Computed values

Calculations on rhombohedral Sr₈RuRhO₁₂ in No. 148 with HSE06 yield a maximum atom-resolved spin moment of 2.115 μ_B.
Calculations on rhombohedral PrCuO₃ in No. 167 (+2.25% [112̄0]/[0001] shear strain) with PBEsol yield a mean nearest-neighbour distance of 2.018 Å, a shortest Pr–X distance (X in the first shell) of 2.223 Å and a longest Pr–neighbour distance in the first coordination sphere of 2.233 Å.
Calculations on monoclinic Rb₂TeBr₂Cl₂I₂ in No. 12 (uniaxial [010] strain of -1.5%) with HSE06 yield a calculated minimum direct band gap of 2.838 eV, an orientationally averaged effective hole mass (harmonic average) of 1.280 m_0, a strain-induced change in total energy of 0.274 meV/atom and a uniaxial normal stress (compression negative) of -0.130 GPa.
With PET-OMat-S (machine-learned potential), we obtain for rhombohedral Rb₄PtAs₂ in No. 166 (pressurized to 1.5 GPa) a mean atomic volume of 37.8 Å^3/atom.
Calculations on monoclinic HfNbSnS₆ in No. 8 with r2SCAN+D3(BJ) yield an a of 13.25 Å, a lattice parameter b of 3.542 Å, a lattice constant c of 8.587 Å, a volumetric mass density of 4.954 g/cm^3, a mean nearest-neighbour distance of 2.498 Å and an interaxial angle β in the conventional cell of 104.4 degrees.
With PET-OMAD-S (machine-learned potential), we obtain for rocksalt TaC an incompressibility of 307 GPa. Experimentally, TaC (Fm-3m) has a bulk modulus of 344 GPa (room-temperature experiment of Brown et al. 1966).
With HSE06, we obtain for tetragonal TiMoIrO₉ in No. 99 (remark: doubtful: the cell isn't fully relaxed) a calculated energy gap of 0.00 eV.
Calculations on orthorhombic AlCoSe₃ in No. 36 with r2SCAN yield a calculated energy gap of 0.00 eV.